DFT results

InAl₄Sb₅ (space group #8) by r²SCAN => volume 30.6 Å³/atom
defect chalcopyrite HgAl₂Se₄, under biaxial strain of -1.5% in the (110) plane by mBJ => calculated smallest direct gap 2.287 eV
MnTiO₃ (space group #161) by GGA-PBEsol => volume 10.5 Å³/atom; vs observed: MnTiO3 (R-3): volume 10.89 Å³/atom (diffraction)
ZrSiO₄ (space group #115), in the ZrTiO₄ lattice by GGA-PBEsol => calculated smallest direct gap 1.084 eV